DFT results

Task: estimate the PET-OMat-S+D3(BJ) (machine-learned potential) result for a sheet of AsSbSe2Te (R3m) (1 layer).
Answer: formation energy from the elements -0.05 eV atom⁻¹

Task: estimate the PBE+rVV10L result for MnFeAs (#189).
Answer: net magnetization 1.49 μ_B/atom

Q: What does SevenNet-0 (machine-learned potential) give for Al2GaF9 (#164) (remark: doubtful: the cell and its end members may not have kept one structure)?
A: The energy relative to the composition-weighted average of AlF3 and GaF3 in their Pm-3m forms is 6.437 meV/atom.

Q: What does HSE06 hybrid DFT give for a nanosheet of Zr2TiSnN4Cl4 (#42) (2-layer)?
A: The computed band gap is 2.43 eV.

Q: What does PBE+D3(BJ) give for the (100) surface of AlGa2N3 (Imm2) (6.3 Å film)?
A: The computed band gap is 1.89 eV.
As measured, AlGa2N3 (alloy, P63mc) has a band gap of 4.09 eV (film, photoluminescence peak).

Task: estimate the HSE06@PBE result for a (010) slab of orthorhombic KCNS (16.4 Å thick).
Answer: VBM depth below vacuum 6.63 eV

Task: estimate the DFT (PBE) result for a (110) slab of ZrSnS4 (#74) (10.2 Å thick) (remark: doubtful: it includes the strain energy of another functional's geometry).
Answer: γ_surf 0.27 J/m^2

Q: What does DFT (PBE) give for a Pb-on-Zr substitution in ZrSe (#194) (substitution level 1/18)?
A: The a-axis lattice constant is 3.557 Å, the unit-cell edge length c is 7.504 Å, the average distance from the dopant site to its 6 nearest neighbors is 2.962 Å and the change in cell volume per atom is 2.506 %.

Q: What does DFT (PBEsol) give for neutral Al on the Mg site (next to 4 Al, 2 In and 6 Mg) in Mg2AlIn (#10) (32 atoms/cell)?
A: The density of states within about 0.4 eV of the Fermi energy is 0.401 states/eV per atom.

Q: What does r2SCAN meta-GGA give for a (100) slab of VNbO4 (#119) (3.9 Å thick)?
A: The maximum atom-resolved spin moment is 1.747 μ_B.

Task: estimate the DFT (PBEsol) result for a (111) slab of antifluorite dirubidium selenide (#225) (18.4 Å thick).
Answer: electron affinity 1.31 eV

Task: estimate the DFT (PBE) result for NiPt7GeSi7 (#6).
Answer: density of states within about 0.4 eV of the Fermi energy 0.271 states/eV per atom and energy relative to the composition-weighted average of Ni8GeSi7 and Pt8GeSi7 in their Pm forms 1.540 meV/atom

Q: What does HSE06 hybrid DFT give for a sheet of InGaSe2 (P3m1) (4 layers)?
A: The computed band gap is 1.33 eV.

Q: What does DFT (PBEsol) give for CoCuAl (#216)?
A: The a-axis lattice constant is 5.464 Å.

Q: What does rev-vdW-DF2 give for Zr3CN2 (#71) (remark: doubtful: it includes the strain energy of another functional's geometry)?
A: The formation energy from the elements is -1.73 eV atom⁻¹.

Q: What does PBE+D3(BJ) give for NbW3S8 (P-6m2)?
A: The density of states within about 0.4 eV of the Fermi energy is 0.188 states/eV per atom.